Calculated properties

DFT (PBEsol) run on Ti4TaW3C4 [Cm], +2% biaxial strain in the (001) plane finished: volume per atom = 12.8 Å3/atom
DFT (PBE) run on GeCr2O4 [Fd-3m] (remark: not the ground state) finished: density ρ = 4.885 g/cc, avg. NN distance rNN = 2.045 Å, a-axis lattice constant = 8.682 Å, avg. NN distance at the Cr site (6 neighbors) = 2.028 Å
DFT (PBEsol) run on ScHf₂Nb [Pmm2] finished: heat of formation = 0.10 eV/atom
DFT (PBEsol) run on InS (indium(II) sulfide), two-dimensional (2D) nanosheet, biaxial in-plane strain ε = +1.5% finished: electron affinity (EA) = 4.65 eV
PET-OMat-S (machine-learned potential) run on CoFe [Pm-3m] finished: ΔE (vs. I41/amd phase) = -102.5 meV per atom
PBE+D3(BJ) run on CdI2-type stannic selenide, -1.2% (0001) biaxial strain finished: a-axis lattice constant = 3.789 Å, unit-cell parameter c = 6.076 Å, density ρ = 6.082 g/cc, avg. NN distance rNN = 2.714 Å, minimum first-shell distance around Sn = 2.714 Å, longest Sn bond length in the first coordination shell = 2.714 Å; vs observed: unstrained SnSe2 (P-3m1): a = 3.811, c = 6.137 Å (powder X-ray diffraction); unstrained SnSe2 (trigonal, P-3m1): density 6.01 g/cm³
revPBE run on Sr₂AuCrO₄ [P4/mmm] (remark: not the ground state; doubtful: it includes the strain energy of another functional's geometry) finished: heat of formation = -1.60 eV/atom
optB88-vdW run on InGa₃Te₄ [P3m1] (remark: doubtful) finished: conduction-band effective mass = 0.07 m_0